## Hf2O6Te (P2_1)
DFT (r2SCAN) results
incompressibility: 73 GPa

## AlLaO6Te (P-31c)
an estimate of Ce³⁺'s light (r2SCAN+U ΔSCF and a learned potential's force constants, scaled to measurement) results
estimated photon energy of 5d → 4f emission from trivalent cerium: 3.22 eV

## Cs2NaAlAs2 (Ibam), (010) surface
r2SCAN+rVV10 results
ionization potential (semilocal DFT): 1.63 eV
semi-local DFT electron affinity (EA): -0.11 eV

## Y3GeTe2 (I4/mmm)
DFT (r2SCAN) results
enthalpy of formation: -1.45 eV per atom

## Au9N16Ti24(001) (Cm)
DFT (r2SCAN) results
surface energy γ: 1.07 J/m²

## CrFeMnO4 (Imma)
r2SCAN+U results
volume per atom: 10.9 Å³ per atom

## Zr4VMo12SbO48 (P3)
r2SCAN+rVV10 results
incompressibility: 37 GPa

## Al4GaGeRu4 (P4mm)
DFT (r2SCAN) results
volume per atom: 13.6 Å³ per atom

## BaMg3Mo6O16 (R-3m)
DFT (r2SCAN) results
volume per atom: 13.2 Å³ per atom

## O3Te (Pnma)
the study of doping limits (r2SCAN, against HSE06's band edges) results
p-type doping limit above the VBM: 1.17 eV
CBM energy minus n-type Fermi-level pinning energy: -2.04 eV

## Al2LuO6Y (Pmn2_1)
G0W0@r2SCAN (with r2SCAN's spin-orbit coupling added) results
smallest direct bandgap in single-shot GW (G₀W₀) with spin–orbit effects: 8.72 eV
computed direct QP gap minus fundamental QP gap (G_0W_0, SOC included): 0.05 eV

## O3Pb2Rb2 (I2_13)
DFT (r2SCAN) results
crystallographic density D_x: 6.25 g/cm³
formation energy with respect to competing phases: -58 meV/atom
cohesive energy per atom: 3.63 eV per atom

## As5In6KTe2 (P-4m2)
DFT (r2SCAN) results
volume per atom: 30.8 Å³ per atom

## Co2V2O7 (P-1)
hybrid DFT (HSE06) results
computed E_g: 2.46 eV

## CoCu4Ni3V4 (P4mm)
DFT (r2SCAN) results
maximum local magnetic moment: 1.07 μ_B
μ_0M_s: 0.00 T
unsigned degree of spin polarisation at E_F: 0.00 %
min(E_non-FM) − E_FM: -36 meV per magnetic atom

## Ga16AlSn7O39F (Pm)
r2SCANh results
crystallographic density D_x: 5.87 g/cm³
formation energy with respect to competing phases: 91 meV/atom

## marcasite-type RuSb2 (Pnnm)
DFT (r2SCAN) results
enthalpy of formation: -0.29 eV per atom
experiment: formation enthalpy = -50.4 kJ/mol (give or take 0.016, by direct synthesis calorimetry)

## BaGe3Ir (Cmcm)
DFT (r2SCAN) results
enthalpy of formation: -0.57 eV per atom

## CsN36Si18Ti2W7 (P-6m2)
DFT (r2SCAN) results
incompressibility: 74 GPa

## Cs3GdO6Sc2 (C2/m)
DFT (r2SCAN) results
shear modulus G: 52 GPa
Young's modulus: 131 GPa

## C3Sc3Zr (I4_132)
DFT (r2SCAN) results
remark: the magnetic order is undecided
maximum local magnetic moment: 0.06 μ_B
μ_0M_s: 0.11 T
unsigned degree of spin polarisation at E_F: 7 %

## C16 Zr2Ni (I4/mcm)
DFT (r2SCAN) results
enthalpy of formation: -0.30 eV per atom
experiment: formation enthalpy = -93.5 kJ/mol, or -0.323 eV per atom (by direct synthesis calorimetry)

## GePt2 (I4/mmm)
DFT (r2SCAN) results
incompressibility: 198 GPa

## Ta2Ga5Al (P-4m2)
r2SCAN+rVV10 results
volume per atom: 15.4 Å³ per atom

## AlB6Mn5 (Pmmm)
DFT (r2SCAN) results
crystallographic density D_x: 5.75 g/cm³
formation energy with respect to competing phases: 30 meV/atom
cohesive energy per atom: 5.12 eV per atom
electronic density of states at the Fermi level N(E_F): 0.38 per eV per atom

## InO8V5 (C2/m)
DFT (r2SCAN) results
maximum local magnetic moment: 1.54 μ_B
μ_0M_s: 0.00 T
min(E_non-FM) − E_FM: -85 meV per magnetic atom

## GdSi62P (R3m), (10-10) surface
DFT (r2SCAN) results
remark: may be polar
surface energy γ: 1.36 J/m²

## AsIrSe (P2_1)
r2SCAN+rVV10 results
crystallographic density D_x: 10.88 g/cm³
formation energy with respect to competing phases: 19 meV/atom
cohesive energy per atom: 5.04 eV per atom
experiment: AsIrSe (pyrite-type derivative): density = 10.97 g/cm³ (298 K, X-ray density)

## Ba3Bi4O12Pb (P1)
DFT (r2SCAN) results
shear modulus G: 47 GPa
Young's modulus: 122 GPa

## SrHf(AsO4)2 (C2/m), (201) surface
DFT (r2SCAN) results
surface energy γ: 0.78 J/m²

## ordered Sc0.5Al0.5N(100) (Pna2_1)
band alignment in G0W0 (on r2SCAN's bands) results
ionisation potential of the most stable crystal face from one-shot GW: 5.64 eV
electron affinity χ at the G_0W_0 level: 0.89 eV

## Ga2Ni2Si (P3m1)
revTPSS results
enthalpy of formation: -0.44 eV per atom